DFT results

When PbHgSeTe (P3m1) is calculated with BEEF-vdW, the enthalpy of formation is -0.16 eV/atom.
When Zr3Cu4SiGe (P-6) is calculated with hybrid DFT (HSE06), the theoretical band gap E_g is 0.00 eV.
Measurements on GeO2 (P42/mnm) find a volume of 9.26 Å³/atom (diffraction). We ran DFT (r2SCAN) on alpha-cristobalite GeO2 (P41212) and found that its V/N is 14.6 A^3/atom.
When ordered GaSb0.25As0.75 (Cmc21) is calculated with SCAN (remark: doubtful: it includes the strain energy of another functional's geometry), the energy relative to the P63mc ordering is 2.157 meV atom⁻¹.